Computed values

Compound  Symmetry  Theory  Remark  E_form [eV atom⁻¹]  expt.
ordered Cs₀.₅Rb₀.₅Cl₄  Pc  LDA  -  -1.1  -
Sc2Zr2O7  Fd-3m  PBEsol  -  -3.3  -
SnMoSe3Te  P3m1  vdW-DF-cx  -  -0.3  -
rhombohedral KNbO₃  -  BLYP  doubtful: it includes the strain energy of another functional's geometry  -2.5  KNbO3 (orthorhombic perovskite, Amm2): formation enthalpy -1336 kJ/mol (powder, 298 K, oxide melt solution calorimetry with thermochemical cycle)
Ga3Al2NAs4  R3m  PBE  -  -0.2  -
SnOS  P4/nmm  PBE+D3(BJ)  -  -0.8  -
PbV3O4F6  Fm-3m  PBE+U  -  -2.5  -
CrVSe₂Te₂  P6̄m2  rev-vdW-DF2  -  -0.3  -
CsAu3S2  P-3m1  WC  doubtful: it includes the strain energy of another functional's geometry  -0.4  -
In₃Se₂S  Cm  PBE+D4  doubtful: it includes the strain energy of another functional's geometry  -0.5  -
PbHfO3  Cm  PBE  -  -2.4  -
TaReS₂Te₂  P6̄m2  LDA  doubtful: it includes the strain energy of another functional's geometry  -0.6  -
ordered Sc₀.₅In₀.₅N  Cm  PBE  -  -0.8  -
CoCu  P6̄m2  LAK  doubtful: it includes the strain energy of another functional's geometry  0.1  -
TiSiC2  P63mc  MACE-MPA-0 (machine-learned potential)  -  -0.1  -
Ag₃CdNiSe₄  P4̄3m  LDA  doubtful: it includes the strain energy of another functional's geometry  0.1  -
Ti₃Mn₃InP  Amm2  PBEsol  -  -0.3  -
LiAuS  P6₃/mmc  PBE+D3(BJ)  doubtful: it relaxed to a cell whose proportions differ from the given one's by over 8%  -0.5  -
Mn₃B₂TiO₈  Pmc2₁  PBE+U  -  -2.7  -
Hf₂ZrNbSe₈  P4̄m2  r²SCAN  doubtful: it includes the strain energy of another functional's geometry  -1.0  -
ZnSCl  P2₁/m  r²SCAN+D3(BJ)  -  -0.8  -
wurtzite BAs  -  r²SCAN  doubtful: it includes the strain energy of another functional's geometry  -0.1  -
Ba₃HfSn₂O₉  P4/mmm  PBEsol  -  -2.7  -
TaSn3Se5Te3  Pm  revTPSS  doubtful: it includes the strain energy of another functional's geometry  -0.2  -